DFT results

PBEsol run on Mn4Fe2PbSi [No. 115] (remark: doubtful) finished: a-axis length = 4.026 angstrom, unit cell dimension c = 5.992 angstrom, mass per unit volume = 9.687 g/cm^3, average nearest-neighbour interatomic distance = 2.463 angstrom
PBEsol run on NbMo4PtAl2 [No. 6] finished: average DOS within approximately ±0.2 eV of the Fermi level = 0.642 states/eV per atom
HSE06 run on Ge4SeTe3 [Cm], +3.6% shear strain between [010] and [001] finished: calculated band-gap energy = 0.5 eV
rVV10 run on CaRuAs [No. 129] finished: stiffness matrix element C33 = 72.72 GPa, stiffness matrix element C44 = 34.72 GPa, Poisson's ratio ν_H in the Hill approximation = 0.257
r²SCAN run on Gd2Rh3Al [No. 166], 7.5 GPa finished: average DOS within approximately ±0.2 eV of the Fermi level = 0.407 states/eV per atom, spin polarization near E_F = 11.63 %, highest spin magnetic moment among all atomic sites = 7.114 μ_B
MS2 run on CdSnSeTe, 2D sheet, biaxial in-plane strain ε = +1% (remark: doubtful) finished: electron affinity χ = 4.6 eV
PBEsol run on Ti5Ni6Al [No. 71], using the Ti5Ru6Al cell parameters finished: average DOS within approximately ±0.4 eV of the Fermi level = 1.065 states/eV per atom, isotropic shear modulus μ (Hill approximation) = 37.46 GPa, Hill Young's modulus E_H = 101.2 GPa, Poisson's ratio ν_H in the Hill approximation = 0.351, polycrystalline longitudinal elastic wave velocity v_l = 5.166 km/s, v_t (polycrystal) = 2.473 km/s
SevenNet-l3i5 (machine-learned potential) run on MnCoP [P-62m], on the lattice of MnRhP finished: stiffness matrix element C44 = 54.89 GPa, Poisson's ratio ν_H in the Hill approximation = 0.274, polycrystalline longitudinal elastic wave velocity v_l = 5.429 km/s, v_t (polycrystal) = 3.027 km/s, θ_D from the mean sound velocity = 430.1 K
HSE06 run on Ru2SiGe [P21], on the lattice of Fe2SiGe finished: calculated band-gap energy = 0.6 eV [measured: unstrained RuSi0.5Ge0.5 (alloy, P213): band gap 0.2 eV (electrical transport)]
LDA run on SnSc2Se2Te2 [No. 5], C2 configuration finished: calculated band-gap energy = 0.5 eV
LDA run on TaIr7 [No. 225] finished: average DOS within approximately ±0.2 eV of the Fermi level = 0.812 states/eV per atom
MS-PBEl run on YCuO3 [No. 167], under biaxial strain of +0.8% in the (0001) plane finished: average DOS within approximately ±0.2 eV of the Fermi level = 0.234 states/eV per atom
DD-r2SCANH run on NaAg2AlF6 [No. 225] finished: calculated band-gap energy = 6.8 eV
HSE06 run on Mo4WAl [C2/m], -1% biaxial strain in the (001) plane finished: calculated band-gap energy = 0.0 eV
r2SCAN+D3(BJ) run on HfH2Se2 [C2/m] finished: a-axis length = 6.487 angstrom, lattice constant b = 3.747 angstrom, mass per unit volume = 5.354 g/cm^3, average nearest-neighbour interatomic distance = 1.895 angstrom, angle β between the conventional lattice vectors a and c = 90.86 deg
PBEsol run on Ni8AgIn3 [No. 187] finished: average volume per atom = 13 Å³/atom